{"formula": "hexagonal GeO2", "case": "+2.25% shear strain between [1-100] and [11-20]", "xc": "r²SCAN", "static dielectric constant": 5.9, "observed": "unstrained GeO2 (P42/mnm): static permittivity = 14.5 (single crystal, in the basal plane, infrared reflectance)"}